Calculated properties

## CNH6F, two-dimensional (2D) nanosheet
DFT-PBEsol results
computed lowest direct bandgap: 5.404 eV

## monoclinic Cd5 S1 Se5 Zn1 in Cm, no. 8, -1.2% uniaxial strain parallel to [010]
HSE06@PBE results
computed lowest direct bandgap: 1.420 eV

## rhombohedral Ag1 Li1 Nb2 O6 in R32, no. 155
HSE06@PBE results
computed lowest direct bandgap: 3.376 eV

## rhombohedral In1 O6 Sc1 Y2 in R3, no. 146, under biaxial strain of -3% in the (10-10) plane
r²SCAN0 results
computed lowest direct bandgap: 6.780 eV

## monoclinic Ga2 N7 Sc5 in C2/m, no. 12
DFT-PBE results
computed lowest direct bandgap: 1.302 eV

## trigonal Ga1 Ge2 S5 Sb1 in P3m1, no. 156
LDA (VWN) results
computed lowest direct bandgap: 0.502 eV

## In1 Sb1 Se2 Te1, two-dimensional (2D) nanosheet, at the lattice parameters of SbGaSe2Te
DFT-PBEsol results
computed lowest direct bandgap: 1.160 eV

## B4N3P in P-43m
PBE0 results
computed lowest direct bandgap: 3.683 eV

## cubic Ga1 In3 P4 in P-43m, no. 215
GW (G0W0 from PBE) results
computed lowest direct bandgap: 1.377 eV
observed: In0.75Ga0.25P (P63mc): band gap = 1.6 eV (nanostructure, 10 K, photoluminescence assigned to band-to-band emission)

## orthorhombic Ge1 O4 Si1 in Cmmm, no. 65, at the lattice parameters of SnSiO4
DFT-HSE06 results
computed lowest direct bandgap: 2.600 eV

## AlIn2GaO6 in R3, on the lattice of ScIn2GaO6
r²SCANh results
computed lowest direct bandgap: 2.943 eV

## cubic In1 N4 Sc3 in Pm-3m, no. 221
DFT-PBE results
computed lowest direct bandgap: 0.728 eV

## trigonal As1 In2 P1 in P3m1, no. 156
HSEsol results
computed lowest direct bandgap: 0.653 eV

## Sc2ZrN2S2 in P-6m2, on the lattice of Lu2ZrN2S2
DFT-r2SCAN results
computed lowest direct bandgap: 1.147 eV

## rhombohedral SiC (silicon carbide) in R-3m, no. 166, +1.6% [11-20] uniaxial strain, lateral dimensions fixed
GLLB-SC results
computed lowest direct bandgap: 2.229 eV
observed: unstrained SiC (cubic, F-43m): smallest direct gap = 6.0 eV (300 K)

## rock-salt lithium bromide in Fm-3m, no. 225, under 1.5 GPa pressure
GW (G0W0 from PBE) results
computed lowest direct bandgap: 7.371 eV
observed: LiBr (NaCl structure, Fm-3m) at ambient pressure: band gap = 7.95 eV